With HSE06, we obtain for F substituting for O (5-fold site) in Ba3SrTa2O9 [P63/m] (1 in 18) (remark: doubtful: a missing or small moment may come from starting with too little spin, or none) a theoretical widest gap near the Fermi level of 4.721 eV and a theoretical gap between filled and empty levels of 0.000 eV.
With HSE06, we obtain for a germanium substitutional on nitrogen in triclinic La5NO2S4 [P-1, no. 2] (1 in every 4 substituted) a theoretical widest gap near the Fermi level of 0.925 eV, a theoretical gap between filled and empty levels of 0.721 eV, a net spin moment of the cell of 1 μB and a largest spin moment on one atom of 0.375 μB.
In experiments on undoped GaS (phase not stated), the band gap is 2.5 eV (indirect, bulk). Calculations on a selenium substitutional on sulfur in orthorhombic gallium monosulfide (GaS) [Pnnm, no. 58] (1 in every 16 substituted) with PBEsol yield a theoretical widest gap near the Fermi level of 1.759 eV and a theoretical gap between filled and empty levels of 1.759 eV.
Calculations on neutral interstitial oxygen in trigonal CsTiO6I [P312, no. 149] (27-atom supercell) with r2SCANh yield a theoretical widest gap near the Fermi level of 3.248 eV and a theoretical gap between filled and empty levels of 3.248 eV.
Calculations on C substituting for Ge (site 1 of 2) in Ge3Si13 [P1] (1 in 6) with WC yield a theoretical widest gap near the Fermi level of 0.380 eV and a theoretical gap between filled and empty levels of 0.380 eV.
In the lab, undoped WO3 (P21/c) shows a band gap of 2.72 eV. With HSE06, we obtain for a scandium substitutional on tungsten in tetragonal tungstia (WO3) [P-421m, no. 113] (1 in every 8 substituted) (remark: doubtful) a theoretical widest gap near the Fermi level of 2.124 eV.
With HSE06, we obtain for a neutral phosphorus vacancy defect (site 3 of 5) in monoclinic Ba2P7Br [P21/m, no. 11] (40-atom supercell) a theoretical widest gap near the Fermi level of 1.226 eV, a theoretical gap between filled and empty levels of 0.723 eV, a net spin moment of the cell of 1 μB and a largest spin moment on one atom of 0.101 μB.
When ScCuO2 (R-3m) is measured, the optical gap is 3.88 eV (3-layer polytype, powder, UV-vis absorption spectra). Calculations on delafossite ScCuO2 [R-3m, no. 166] with SCAN+rVV10 yield a theoretical widest gap near the Fermi level of 2.513 eV and a theoretical gap between filled and empty levels of 2.513 eV.
Measurements on undoped Ga2O3 (α, corundum, R-3c) find a band gap of 5.1 eV. Calculations on Cr substituting for Ga in α-Ga2O3 [R-3c] (1 in 16) with HSE06 yield a theoretical widest gap near the Fermi level of 4.115 eV, a theoretical gap between filled and empty levels of 4.115 eV, a net spin moment of the cell of 3 μB and a largest spin moment on one atom of 2.604 μB.
With r²SCAN, we obtain for tetragonal CsO4Br [I41/amd, no. 141] a theoretical widest gap near the Fermi level of 4.225 eV and a theoretical gap between filled and empty levels of 4.225 eV.
With BEEF-vdW, we obtain for Ca3BPO3 [P63/mmc] a theoretical widest gap near the Fermi level of 2.678 eV and a theoretical gap between filled and empty levels of 2.678 eV.
Experimentally, undoped SnS2 (CdI2 type, P-3m1) has a band gap of 2.21 eV (single crystal, 300 K, indirect, allowed transitions, optical absorption). With DD-r2SCANH, we obtain for a zirconium substitutional on tin (site 1 of 2) in rhombohedral stannic sulfide (SnS2) [R-3m, no. 166] (1 in every 12 substituted) a theoretical widest gap near the Fermi level of 1.867 eV and a theoretical gap between filled and empty levels of 1.867 eV.
Calculations on Si substituting for B in AlB3N4 [P-43m] (1 in 12) with HSE06 yield a theoretical widest gap near the Fermi level of 4.573 eV and a theoretical gap between filled and empty levels of 0.000 eV.
With AK13, we obtain for a neutral gallium vacancy defect (next to 1 N) in orthorhombic Ga3NP2 [Imm2, no. 44] (30-atom supercell) a theoretical widest gap near the Fermi level of 0.320 eV and a theoretical gap between filled and empty levels of 0.031 eV.
With HSE06, we obtain for PtSi3As2 [P1] a theoretical widest gap near the Fermi level of 0.770 eV and a theoretical gap between filled and empty levels of 0.770 eV.
Calculations on Bi substituting for Si in ZnTiSiO5 [Cc] (1 in 4) with HSE06 yield a theoretical widest gap near the Fermi level of 1.961 eV, a theoretical gap between filled and empty levels of 1.357 eV, a net spin moment of the cell of 1 μB and a largest spin moment on one atom of 0.214 μB.
With HSE06, we obtain for neutral interstitial rubidium in tetragonal Rb2PtBr2I4 [I4/mmm, no. 139] (36-atom supercell) a theoretical widest gap near the Fermi level of 1.101 eV and a theoretical gap between filled and empty levels of 0.000 eV.
Calculations on a lead substitutional on aluminum in monoclinic Al2B5N7 [C2, no. 5] (1 in every 6 substituted) with r²SCAN yield a theoretical widest gap near the Fermi level of 2.998 eV and a theoretical gap between filled and empty levels of 0.507 eV.
Experiment gives undoped Ba2Cu2Cd2S5 (C2/m) a band gap of 2.21 eV (UV-vis diffuse reflectance). Calculations on a zinc substitutional on copper in monoclinic Ba2Cu2Cd2S5 [C2/m, no. 12] (1 in every 6 substituted) with HSE06 yield a theoretical widest gap near the Fermi level of 1.199 eV and a theoretical gap between filled and empty levels of 0.000 eV.
Calculations on an arsenic substitutional on selenium in a sheet of vanadium(IV) selenide (VSe2) (1 in every 24 substituted) with HISS yield a theoretical widest gap near the Fermi level of 0.593 eV, a theoretical gap between filled and empty levels of 0.581 eV, a net spin moment of the cell of 13 μB and a largest spin moment on one atom of 1.730 μB.
Calculations on tetragonal SnGe2N4 [I-42d, no. 122] with PBEsol yield a theoretical widest gap near the Fermi level of 1.038 eV and a theoretical gap between filled and empty levels of 1.038 eV.
Experiment gives undoped MgSiO3 (enstatite, Pbca) a band gap of 8.8 eV (300 K, normal-incidence specular reflectance). Calculations on Cr substituting for Si in MgSiO3 post-perovskite [Cmcm] (1 in 12) with rMS-RPBEl (remark: doubtful) yield a theoretical widest gap near the Fermi level of 1.433 eV.
With r2SCAN0, we obtain for a zinc substitutional on thallium (site 2 of 2) in monoclinic LaScTl2Se4 [P2/m, no. 10] (1 in every 8 substituted) (remark: doubtful) a theoretical widest gap near the Fermi level of 1.605 eV.
Experimentally, undoped Zr3N4 (cubic Th3P4 type, I-43d) has a band gap of 1.6 eV (direct; spectroscopy combined with theory, soft X-ray spectroscopy). Calculations on a tin substitutional on zirconium in Th3P4-type trizirconium tetranitride (1 in every 12 substituted) with HISS yield a theoretical widest gap near the Fermi level of 2.402 eV and a theoretical gap between filled and empty levels of 2.402 eV.